DFT results

Calculations on the iron cobalt carbide FeCoC in P2/m (1/1 SL) with vdW-DF yield a calculated band gap of 0.00 eV.
With DD-RSH-CAM, we obtain for AgFeCl3I in P1 a calculated band gap of 4.00 eV.
With PBEsol, we obtain for ZrScCu4Ag6 in Pmn21 (2 + 2 superlattice) a calculated band gap of 0.00 eV.
Calculations on ZrPdGa in P63/mmc with HSE06 yield a calculated band gap of 0.00 eV.
Calculations on HfZrCu2Sn4 in P4mm with TPSS yield a calculated band gap of 0.00 eV.
With HSE06, we obtain for the lithium iridium silicide LiIr2Si in Fm-3m a calculated band gap of 0.00 eV.
With HISS, we obtain for Ba2Au2GaSn in P21/c (2 + 2 superlattice) a calculated band gap of 0.00 eV.
Calculations on PdAu intermetallic in P-3m1 (3/3 SL) with TPSS yield a calculated band gap of 0.00 eV.
Calculations on Ag2Pt intermetallic in P-3m1 with HSEsol yield a calculated band gap of 0.00 eV.
Calculations on Sc3BiS2 in Immm with MGGAC yield a calculated band gap of 0.00 eV.
With mBEEF, we obtain for Ti2Tc2NiPdAl2 in P-4m2 (1 + 1 superlattice) a calculated band gap of 0.00 eV.
Calculations on Zr2Co2Ni intermetallic in Immm with LDA yield a calculated band gap of 0.00 eV.
With HSE06, we obtain for MgZnC2N4 in R-3m (2 + 2 superlattice) a calculated band gap of 3.98 eV.
With PBEsol, we obtain for Ru2Al3 intermetallic in I4/mmm a calculated band gap of 0.00 eV.
Calculations on Rb2KCu3AsP in R3m with SCAN yield a calculated band gap of 1.58 eV.
Calculations on the zinc hafnium tin oxide Zn2HfSnO6 in R3 (2/2 SL) with optB86b-vdW+U yield a calculated band gap of 2.75 eV.
With r2SCAN+D4, we obtain for a free-standing 2D crystal of Sb2SSe2 (2L, parallel, top-layer Se over bottom-layer S) a calculated band gap of 0.52 eV.
With HSE03, we obtain for Zr8NiPtAlGa in P422 (1 + 1 superlattice) a calculated band gap of 0.00 eV.
Calculations on TaMnO2F4 in P4/mmm (2/2 SL) with SCAN+rVV10 (remark: not the ground state) yield a calculated band gap of 0.00 eV.
Calculations on SrZnIn2Sn intermetallic in I4mm with HSE06 yield a calculated band gap of 0.00 eV.
With r2SCAN+D3(BJ)-ATM, we obtain for ordered Ta0.5Nb0.5Te2 in P3m1 (2/2 SL) a calculated band gap of 0.00 eV.
With RS-DDH, we obtain for ordered ZnS0.5Se0.5 in I-42d a calculated band gap of 2.73 eV.
Calculations on Al2SeSCl2 in Pm with evGW0@r2SCAN yield a calculated band gap of 5.90 eV.
Calculations on ordered Zn0.5Cd0.5As2 in F222 (1/1 SL) with HSE06 yield a calculated band gap of 1.18 eV.
Calculations on the niobium vanadium molybdenum boride NbVMo2B4 in Amm2 with r2SCAN-L yield a calculated band gap of 0.00 eV.
With r²SCAN, we obtain for the titanium tin nitride Ti3SnN in Cmcm a calculated band gap of 0.00 eV.
Calculations on the tantalum aluminum silicide Ta4Al3Si3 in P2/m (1/1 SL) with LAK yield a calculated band gap of 0.00 eV.
With HSE06, we obtain for La2CoNi intermetallic in P-3m1 (1/1 SL) a calculated band gap of 0.00 eV.
Calculations on the lead hafnium oxide PbHfO3 in Amm2 with HSE06@PBE yield a calculated band gap of 3.68 eV. When PbHfO3 (perovskite, Pbam) is measured, the band gap is 3.4 eV (optical measurement).
Calculations on Rh2Ag intermetallic in P-3m1 with rMS-RPBEl yield a calculated band gap of 0.00 eV.
Calculations on Cd4SeTe3 in R3m with CAM-B3LYP yield a calculated band gap of 3.61 eV.
Calculations on ZrSnS2TeSe in Pm (1/1 SL) with HSE06+D3(BJ) yield a calculated band gap of 0.00 eV.